rubidium scandium double tungstate (RbScW2O8) (P-3m1)
functional: r²SCAN + spin-orbit coupling
spin splitting of the valence band: 0.00 meV
valence-band spin-splitting constant: 0.00 eV Å
conduction-band spin splitting Δc: 0.00 meV
conduction-band spin-splitting constant α: 0.00 eV Å

CuInW2O8 (C2/c)
functional: r²SCAN
electron DOS effective mass: 3.7 m_e
conduction band effective density of states Nc at 300 K: 1.8e+20 per cm³
energy difference between the first and second conduction bands: 0.28 eV
mh*: 3.4 m_e
valence-band density-of-states effective mass: 5.9 m_e
effective density of states in the valence band at 300 K: 3.6e+20 per cm³

Ag2AlSbSe4 (P1)
functional: r²SCAN+rVV10
avg. Bader vol. (Ag): 22.5 Å^3
avg. Bader vol. (Al): 6.6 Å^3
avg. Bader vol. (Sb): 25.1 Å^3
avg. Bader vol. (Se): 31.6 Å^3

Li2UAt6 (P-31m)
functional: r²SCAN+rVV10 shifted to the HSE06 gap
n⊥c (λ = 589 nm): 2.39
refractive index nc at 589 nm: 2.36

Cs2CaCdBi2 (P-4m2)
functional: r²SCAN+rVV10
me*: 0.12 m_e

LaVO2(IO3)4·H2O (P21)
functional: r²SCAN
atomic volume: 14.1 Å³ per atom
expt.: volume = 14.03 Å³/atom (293 K, diffraction)

YAuIn3 (I4mm)
functional: r²SCAN
bare plasma frequency ωpl: 4.00 eV
√⟨v_F²⟩: 8.10 ×10⁵ m/s
bulk resistivity × electron mean free path: 27.1 ×10⁻¹⁶ Ω m²
lowest plasma frequency ωp: 2.46 eV
maximum plasma frequency: 4.58 eV
ρ0λ along the best axis: 20.9 ×10⁻¹⁶ Ω m²

EuPtIn (Pnma)
functional: r²SCAN
stiffness matrix element C11: 106 GPa
stiffness matrix element C12: 63.6 GPa
stiffness matrix element C13: 51.4 GPa
stiffness matrix element C22: 110 GPa
stiffness matrix element C23: 80.0 GPa
stiffness matrix element C33: 125 GPa